1. Ta2Se (space group P4/nmm, #129), -3% biaxial strain in the (001) plane: rVV10 volume per atom 19.3 Å³ per atom [experimental value: unstrained Ta2Se (P4/nmm): volume = 18.67 Å³/atom (diffraction)]
2. Sn2PdNi2 (space group P3m1, #156): PBEsol volume per atom 16.0 Å³ per atom
3. CsYbBr3 (space group Pm-3m): r²SCAN arithmetic mean of the Voigt and Reuss shear moduli 14.79 GPa, Young's modulus (Voigt–Reuss–Hill average) 37.23 GPa, C11 58.03 GPa, C12 9.62 GPa, C44 10.51 GPa, νH 0.259
4. AgCu (space group R-3m): MACE-MPA-0 (machine-learned potential) lowest zone-center optical phonon frequency (negative if imaginary) 89.19 cm⁻¹
5. InAl11O17 (space group P63/mmc), -1% biaxial strain in the (10-10) plane: HSE06 calculated minimum direct energy gap 4.820 eV
6. Hg2Mg3S4Se (space group R3m): PBEsol electron effective mass 0.10 m_e
7. Pt5Mg2P2 (space group P4/mmm, #123): PBEsol volume per atom 15.2 Å³ per atom
8. Al3Ga2O8 (space group C2/m, #12): PBEsol calculated Eg 0.00 eV
9. ZnNiY2 (space group P4/mmm, #123): HISS C13 49.99 GPa, C33 113.8 GPa, C44 27.38 GPa, νH 0.306, longitudinal sound velocity vl (polycrystalline) 4.451 km s⁻¹, polycrystalline transverse sound velocity 2.355 km s⁻¹
10. Nb2MoO8 (space group C2/m), on the lattice of V2MoO8: PBEsol density of states within about 0.4 eV of the Fermi energy 0.119 states/eV per atom
11. Ga2Ag2Ca2Ba (space group R-3m, #166): r²SCAN volume per atom 28.5 Å³ per atom
12. MoW4TaN6 (space group P-6m2, #187), -1.5% biaxial strain in the (11-20) plane: PBEsol density of states within about 0.4 eV of the Fermi energy 0.462 states/eV per atom, strain energy 12.69 meV atom⁻¹, avg. in-plane stress (+ = tension) -12.95 GPa